## NbTaP2(100) in #44, 5.0 Å thin film
DFT (PBE) results
vacuum work function: 4.64 eV

## alpha-zirconium monosilicide in #62, neutral Si self-interstitial (Si_i), 32-atom simulation cell, Zr-rich chemical potentials
DFT (PBE) results
E_form: 5.89 eV

## V2ZrN3(10-10) in #164, 7.8 Å thin film
vdW-DF2 results
density of electronic states g(E) within roughly 0.2 eV on either side of the Fermi level: 0.582 states/eV per atom

## C, B substituting for C in a sheet, under +3.2% of biaxial strain in its plane, 1 in 32
DFT (PBE) results
remark: doubtful: it includes the strain energy of another functional's geometry
substitutional energy: 0.64 eV

## AlZr2HfC4 in #47
DFT (PBEsol) results
density of electronic states g(E) within roughly 0.4 eV on either side of the Fermi level: 0.372 states/eV per atom
Voigt–Reuss–Hill shear modulus: 127.0 GPa
Hill-averaged Young's modulus: 319.3 GPa
Poisson's ratio (Voigt–Reuss–Hill average): 0.257

## ThAsTe in #129
DFT (r2SCAN) results
c33: 117.5 GPa
c44: 43.88 GPa
Poisson's ratio (Voigt–Reuss–Hill average): 0.286
polycrystalline longitudinal elastic wave velocity vl: 3.875 km s⁻¹
polycrystalline shear wave velocity: 2.121 km s⁻¹
Debye temperature from elastic constants: 232.8 K

## Al2AgCo in #123
MACE-MPA-0 (machine-learned potential) results
volume per atom: 13.8 Å^3/atom

## Cu2MnSiS4 in Pmn21
MACE-MPA-0 (machine-learned potential) results
ΔEf: -0.53 eV per atom

## TaNb2N3 in Amm2, neutral Ta vacancy, 30-atom cell
DFT (PBE) results
density of electronic states g(E) within roughly 0.4 eV on either side of the Fermi level: 0.228 states/eV per atom

## NaO2 (sodium superoxide) in #58, (010) surface, 8.3 Å thin film
DFT (PBEsol) results
surface energy per unit area: 0.36 J/m²

## LaAl2Ge2 in P-3m1, (11-20) surface, 6.5 Å film
DFT (LDA) results
remark: doubtful: it includes the strain energy of another functional's geometry
surface energy per unit area: 1.05 J/m²

## Zr2S3Se in #156, As atom occupying a S lattice site (As_S) (site 2 of 3), 1/12 substitution
DFT (LDA) results
remark: doubtful
density of electronic states g(E) within roughly 0.4 eV on either side of the Fermi level: 0.364 states/eV per atom

## Ti2CSi(010) in #26, 14.1 Å thin film
DFT (PBEsol) results
density of electronic states g(E) within roughly 0.2 eV on either side of the Fermi level: 0.511 states/eV per atom

## A-type lutetia(10-11) in #164, 10.9 Å thin film
DFT (PBE) results
mean nearest-neighbour distance: 2.098 angstrom
height difference between the highest and lowest nuclei in the film: 10.13 angstrom
shortest interatomic distance d_min: 2.004 angstrom

## SnTiBa2O6 in #99
rigid-ion Morse (force field) results
remark: doubtful
volume per atom: 13.4 Å^3/atom

## Ge2Si(100) in #12, 5.9 Å layer with hydrogen surface passivation
DFT (r2SCAN) results
surface energy γ relative to the bulk crystal and gas-phase H2: 0.242 J/m²

## AlCr3O4Cl4, neutral vacancy on the Cr sublattice (V_Cr) (6-fold site) in a sheet, 24-atom simulation cell
DFT (r2SCAN) results
remark: doubtful
calculated max. energy gap near EF: 0.552 eV

## MoWSe4 in #12
r2SCAN+D3(BJ) results
remark: doubtful
effective mass of electrons: 0.57 m₀

## W3S4Se2 in Cm
PBE+D3(BJ) results
cell length a: 12.45 angstrom
b lattice parameter: 3.199 angstrom
length of lattice vector c: 9.625 angstrom
lattice parameter β (conventional cell): 121.4 deg

## NbSi3C4 in #160, neutral vacancy on the Si sublattice (V_Si) (site 1 of 3), 32-atom supercell, elemental reference states
PET-OMat-S (machine-learned potential) results
E_form: 5.69 eV

## MgCr2O4 (magnesium chromite) in #141, Zn atom occupying a Mg lattice site (Zn_Mg), 1/4 substitution
DFT (PBEsol) results
calculated max. energy gap near EF: 1.264 eV
calculated E_LUMO − E_HOMO: 1.264 eV
experiment: MgCr2O4 (Fd-3m): band gap 3.1 eV (nanostructure)

## Li3PS4 (lithium thiophosphate) in #121, (100) surface, 14.0 Å thin film
HSE06@PBE results
CBM depth below vacuum: 3.40 eV

## AlGa3N4 in #156, neutral vacancy on the Ga sublattice (V_Ga) (site 3 of 3), 32-atom supercell, elemental reference states
WC results
remark: doubtful: it includes the strain energy of another functional's geometry
E_form: 7.37 eV

## CuBrI in #115
rVV10 results
remark: doubtful
density of electronic states g(E) within roughly 0.4 eV on either side of the Fermi level: 0.935 states/eV per atom